Zr6CoIn2 [P-62m] by PET-OMat-S (machine-learned potential) => elastic constant C44 49.02 GPa, Poisson's ratio from the Hill-averaged bulk and shear moduli 0.308, longitudinal wave speed cL in a polycrystal 4.511 km s⁻¹, polycrystalline transverse sound velocity 2.377 km s⁻¹, ΘD (elastic) 284.4 K
Mg3Y3AgZn2 [P-62m] by SevenNet-l3i5 (machine-learned potential) (remark: doubtful: it relaxed to a cell whose proportions differ from the given one's by over 8%) => elastic constant C44 30.39 GPa, Poisson's ratio from the Hill-averaged bulk and shear moduli 0.384, longitudinal wave speed cL in a polycrystal 3.995 km s⁻¹, polycrystalline transverse sound velocity 1.734 km s⁻¹, ΘD (elastic) 204.5 K
Ba2LaRh [P4/nmm] by PET-OMat-S (machine-learned potential) => elastic constant C44 7.63 GPa, Poisson's ratio from the Hill-averaged bulk and shear moduli 0.253, longitudinal wave speed cL in a polycrystal 2.482 km s⁻¹, polycrystalline transverse sound velocity 1.427 km s⁻¹, ΘD (elastic) 134.5 K
Ta5W4Ru [P4/mmm] by SevenNet-0 (machine-learned potential) => elastic constant C44 45.82 GPa, Poisson's ratio from the Hill-averaged bulk and shear moduli 0.422, longitudinal wave speed cL in a polycrystal 4.236 km s⁻¹, polycrystalline transverse sound velocity 1.558 km s⁻¹, ΘD (elastic) 205.2 K
BaCoAuP [P4/nmm] by SevenNet-l3i5 (machine-learned potential) => elastic constant C44 13.86 GPa, Poisson's ratio from the Hill-averaged bulk and shear moduli 0.326, longitudinal wave speed cL in a polycrystal 3.416 km s⁻¹, polycrystalline transverse sound velocity 1.735 km s⁻¹, ΘD (elastic) 207.3 K
Sc2CF2 [P-3m1] by PET-MAD-S 1.6+D3(BJ) (machine-learned potential) => elastic constant C44 59.95 GPa, Poisson's ratio from the Hill-averaged bulk and shear moduli 0.186
LaYAg2 [Fm-3m] by DFT (PBEsol) => elastic constant C44 25.25 GPa, Poisson's ratio from the Hill-averaged bulk and shear moduli 0.359, longitudinal wave speed cL in a polycrystal 3.531 km s⁻¹, polycrystalline transverse sound velocity 1.656 km s⁻¹, ΘD (elastic) 190.2 K
In2S2Se [R-3m] by rVV10 => elastic constant C44 14.88 GPa, Poisson's ratio from the Hill-averaged bulk and shear moduli 0.274
Y5RhPd4 [P4/mmm] by PET-OMat-S (machine-learned potential) => elastic constant C44 31.50 GPa, Poisson's ratio from the Hill-averaged bulk and shear moduli 0.344, longitudinal wave speed cL in a polycrystal 4.191 km s⁻¹, polycrystalline transverse sound velocity 2.042 km s⁻¹, ΘD (elastic) 245.9 K
TiPd7 [I4/mmm] by MEAM (force field) => elastic constant C44 71.73 GPa, Poisson's ratio from the Hill-averaged bulk and shear moduli 0.379, longitudinal wave speed cL in a polycrystal 4.787 km s⁻¹, polycrystalline transverse sound velocity 2.112 km s⁻¹, ΘD (elastic) 289.1 K
Hf2AlN [R-3m] by SevenNet-0 (machine-learned potential) => elastic constant C44 48.13 GPa, Poisson's ratio from the Hill-averaged bulk and shear moduli 0.351, longitudinal wave speed cL in a polycrystal 4.628 km s⁻¹, polycrystalline transverse sound velocity 2.219 km s⁻¹, ΘD (elastic) 295.3 K
Y4ScS4 [I4/m] by PET-MAD-S 1.6 (machine-learned potential) => elastic constant C44 36.59 GPa, Poisson's ratio from the Hill-averaged bulk and shear moduli 0.232, longitudinal wave speed cL in a polycrystal 5.752 km s⁻¹, polycrystalline transverse sound velocity 3.396 km s⁻¹, ΘD (elastic) 397.4 K
CrRh4 [I4/m] by SevenNet-l3i5 (machine-learned potential) => elastic constant C44 158.8 GPa, Poisson's ratio from the Hill-averaged bulk and shear moduli 0.354, longitudinal wave speed cL in a polycrystal 5.926 km s⁻¹, polycrystalline transverse sound velocity 2.819 km s⁻¹, ΘD (elastic) 392.7 K
CaCu2Al [R3m] by SevenNet-0 (machine-learned potential) => elastic constant C44 15.41 GPa, Poisson's ratio from the Hill-averaged bulk and shear moduli 0.318
rhombohedral BaTiO3 [R3m] by SevenNet-l3i5 (machine-learned potential) => elastic constant C44 28.76 GPa, Poisson's ratio from the Hill-averaged bulk and shear moduli 0.328, longitudinal wave speed cL in a polycrystal 5.009 km s⁻¹, polycrystalline transverse sound velocity 2.532 km s⁻¹, ΘD (elastic) 354.4 K; vs observed: BaTiO3 (P4mm): Poisson's ratio 0.3 (ceramic, poled, 5.55 g/cm3), longitudinal speed of sound 5.5 km/s (sample density 5.6 g/cm3), transverse speed of sound 3160 m/s (298 K, poled ceramic, constant D)
Rb2PdH4 [I4/mmm] by HISS => elastic constant C44 6.08 GPa, Poisson's ratio from the Hill-averaged bulk and shear moduli 0.294, longitudinal wave speed cL in a polycrystal 2.731 km s⁻¹, polycrystalline transverse sound velocity 1.476 km s⁻¹, ΘD (elastic) 176.7 K
TaWN [P4/nmm] by MACE-MPA-0 (machine-learned potential) => elastic constant C44 89.56 GPa, Poisson's ratio from the Hill-averaged bulk and shear moduli 0.359, longitudinal wave speed cL in a polycrystal 5.150 km s⁻¹, polycrystalline transverse sound velocity 2.413 km s⁻¹, ΘD (elastic) 349.5 K
MgScIr4Ga2 [P4/mmm] by MACE-MPA-0 (machine-learned potential) => elastic constant C44 106.4 GPa, Poisson's ratio from the Hill-averaged bulk and shear moduli 0.322
LaScCu4 [P6/mmm] by PET-OMat-S (machine-learned potential) => elastic constant C44 10.57 GPa, Poisson's ratio from the Hill-averaged bulk and shear moduli 0.397, longitudinal wave speed cL in a polycrystal 3.872 km s⁻¹, polycrystalline transverse sound velocity 1.601 km s⁻¹, ΘD (elastic) 204.9 K
Ta4CoSi [I422] by MACE-MPA-0 (machine-learned potential) => elastic constant C44 87.85 GPa, Poisson's ratio from the Hill-averaged bulk and shear moduli 0.330, longitudinal wave speed cL in a polycrystal 5.084 km s⁻¹, polycrystalline transverse sound velocity 2.562 km s⁻¹, ΘD (elastic) 340.8 K; vs observed: Ta4CoSi (P4/mcc): Debye temperature 346 K (polycrystal, calorimetric, heat capacity at 0.6-10 K)
Cd4AlGa3As4S4 [R3m] by SevenNet-0 (machine-learned potential) => elastic constant C44 11.41 GPa, largest normal-mode wavenumber at the simulation cell's Brillouin-zone center 355.3 cm-1, energy relative to the composition-weighted average of CdGaAsS and CdAlAsS in their R3m forms -1.988 meV/atom, Poisson's ratio from the Hill-averaged bulk and shear moduli 0.355, longitudinal wave speed cL in a polycrystal 3.969 km s⁻¹, polycrystalline transverse sound velocity 1.881 km s⁻¹
Cu5Al2 [R-3m] by MACE-MPA-0 (machine-learned potential) => elastic constant C44 44.35 GPa, Poisson's ratio from the Hill-averaged bulk and shear moduli 0.327, longitudinal wave speed cL in a polycrystal 5.058 km s⁻¹, polycrystalline transverse sound velocity 2.564 km s⁻¹, ΘD (elastic) 365.1 K
ordered Sn0.5Ge0.5Se2 [P-42c] by PET-OMAD-S (machine-learned potential) => elastic constant C44 18.43 GPa, Poisson's ratio from the Hill-averaged bulk and shear moduli 0.300, longitudinal wave speed cL in a polycrystal 2.686 km s⁻¹, polycrystalline transverse sound velocity 1.436 km s⁻¹, ΘD (elastic) 157.3 K
PdAu2In [I-4m2] by PET-OMAD-S (machine-learned potential) => elastic constant C44 34.14 GPa, Poisson's ratio from the Hill-averaged bulk and shear moduli 0.411, longitudinal wave speed cL in a polycrystal 3.493 km s⁻¹, polycrystalline transverse sound velocity 1.360 km s⁻¹, ΘD (elastic) 178.7 K